PBEsol gives a neutral O vacancy (site 1 of 4) in HfZrO4 in P21/m (24-atom cell) a mean outward NN displacement Δr around the defect of -0.061 Å and a displacement d_max of the most displaced host atom of 0.148 Å.
PBE+D3(BJ) predicts that BiSbSeTe₂ in Cm has a calculated highest occupied to lowest unoccupied eigenvalue gap of 0.174 eV.
PBEsol predicts that a neutral N vacancy in rock-salt TiN in Fm-3m (32-atom cell, Ti-rich) has a formation energy E_f of -0.99 eV.
LDA predicts that a two-dimensional crystal of MoCrAs₂I₂ (remark: doubtful: the cells may differ in a second way, such as a distortion that only some of them made, so their differences needn't come from the stated change) has a formation energy from the elements of -0.09 eV per atom.
LDA predicts that rutile-type silica(001) (4.0-Å-thick slab) has an electron affinity of 5.21 eV. Measurements on SiO2 (amorphous) find an electron affinity of 0.9 eV (298 K).
PBE predicts that B33 NiZr(001) (4.1-Å-thick slab) has a nearest-neighbor distance averaged over all atoms of 2.497 Å, a film thickness (nucleus to nucleus) of 1.869 Å and a closest atom–atom distance of 2.497 Å.
PBEsol gives a N substitutional on O (next to 2 Mg and 2 Zn) in Zn₂MgO₃ in Cmc2₁ (doped with 16.7% nitrogen) a cell parameter a of 9.914 Å, a lattice parameter b of 5.607 Å, a cell length c of 5.165 Å, a mean dopant-site bond length (CN = 4) of 1.995 Å and a volumetric strain based on volume per atom of 0.904 %.
PBEsol predicts that SnZnHgS₄ in I4̄ has a formation energy from the elements of -0.45 eV per atom.
PBEsol predicts that Ge2SnSiO8 in P1 has a volume of 17.1 Å³ per atom.
LAK gives the neutral Sn vacancy (site 1 of 2) in ordered Sn₀.₂₅Ge₀.₃₇₅Si₀.₃₇₅ in Pm (32 atoms per supercell) a calculated highest occupied to lowest unoccupied eigenvalue gap of 0.000 eV.
PBEsol predicts that Ru substituting for Co in CoCu2 in Fm-3m (12.5% Ru) (remark: doubtful: differences from other cells or methods may come from unequal k-meshes, smearings or other settings) has a total spin magnetic moment of the cell of 12.97 μ_B and a maximum atom-resolved spin moment of 1.495 μ_B.
HSEsol gives YAlO₃ (yttrium orthoaluminate) in R3̄c a calculated energy gap of 6.75 eV.
PBEsol gives TaZrSi₄(110) in F222 (6.4-Å-thick slab) a nearest-neighbor distance averaged over all atoms of 2.502 Å, a film thickness (nucleus to nucleus) of 5.776 Å and a closest atom–atom distance of 2.413 Å.
PET-OMAD-S (machine-learned potential) gives Pt₃Se₄Te₂ in C2/m (remark: doubtful: it relaxed to a cell whose proportions differ from the given one's by over 8%) a formation energy from the elements of -0.39 eV per atom.
r2SCAN predicts that the (10-10) surface of V2AlC MAX phase in P63/mmc (7.6 Å film) has an E_vac − EF of 4.06 eV.
MACE-MPA-0 (machine-learned potential) gives Si₂AsP₃O₁₄ in P1 a polycrystalline transverse sound velocity of 5.080 km/s and a Debye temperature (elastic) of 774.4 K.
LDA predicts that SnZrSr₂O₆ in Fm3̄m has a bulk modulus B0 of 175 GPa.
PBEsol gives Ti₃CN₂(101̄0) in P3̄m1 (10.4-Å-thick slab) a specific surface energy of 3.38 J/m^2.
GFN1-xTB (tight binding) predicts that Ni₂RuCo₂Si₁₀ in Imm2 has a bulk modulus B0 of 126 GPa.
HSE06 predicts that a Fe substitutional on Zn in wurtzite zinc selenide (12.5% Fe doping, +2% biaxial strain in the (0001) plane) (remark: doubtful) has a calculated largest spacing between adjacent energy levels near the Fermi level of 2.097 eV. As measured, undoped ZnSe (wurtzite, P63mc) has a band gap of 2.83 eV (300 K).
SevenNet-l3i5 (machine-learned potential) gives the (0001) surface of Li2MnO2 in P-3m1 (15.7 Å film) a specific surface energy of 0.48 J/m^2.
PBE gives cubic perovskite potassium zinc fluoride in Pm3̄m a static dielectric constant κ of 10.2. Measurements on it find a static permittivity of 8.6 (single crystal, infrared reflectivity at room temperature).
PBEsol predicts that Ru₅NbTi₄ in P4/m has a Hill shear modulus of 111.7 GPa, a Hill Young's modulus EH of 290.0 GPa, an elastic stiffness constant C11 of 399.7 GPa, an elastic stiffness constant C12 of 178.8 GPa, an elastic stiffness constant C13 of 140.7 GPa and an elastic stiffness constant C33 of 434.6 GPa.
vdW-DF predicts that a neutral Al vacancy (site 1 of 3) in Al6P5N in P31m (36-atom cell) (remark: doubtful: the moment doesn't fit the electron count, so bands are partly filled on this k-mesh) has a total spin magnetic moment of the cell of 1.258 μ_B and a maximum atom-resolved spin moment of 0.448 μ_B.